Calculated properties

Compound  Space group  System  Method  Calculated band-gap energy [eV]  measured
NiPTa  Pnma  -  PBEsol  0.0  -
Al2HfTi2Zn2  Cm  50% unlike-species pairs, Cm ordering  HSE12s  0.0  -
CrNbPt14  P-1  -  HSE06  0.0  -
CaFeGe2Ir  I-4m2  +1.5% (100) biaxial strain, out-of-plane dimension fixed  r²SCAN  0.0  -
CdHgMg4S6  P2/m  -  SCAN0  2.5  -
Sc2S2Se  Immm  +4.5% shear strain between [001] and [100]  HSE06  2.2  -
VCu  Pm-3m  on the lattice of VRu  HSE12  0.0  -
SrCu3Sn4O12  Im-3  -  HSE06  3.1  -
AuBr4Cl2CuRb2  I4/mmm  -  PBEsol+DMFT  2.0  -
Cu7Si2  P-3m1  at 3 GPa  HSE06  0.0  -
Al3NbO7  Pnma  -  HSE06  4.2  -
cubic double perovskite Ba2BiO6Ta  -  at 2.5 GPa  HSE06  3.7  Ba2BiO6Ta (R-3): band gap 3.2 eV (film, 40 nm, optical absorption)
As3Ga6InN4  R3m  +1% (0001) biaxial strain, out-of-plane dimension fixed  HSE06  0.0  -
FeV6W  Amm2  +0.5% isotropic strain within the (001) plane  r²SCAN  0.0  -
ScZrP2  R-3m  -  AM05  0.0  -
B3 beryllium sulfide  -  +1% isotropic strain within the (001) plane  RS-DDH  4.2  unstrained BeS (F-43m): band gap 5.5 eV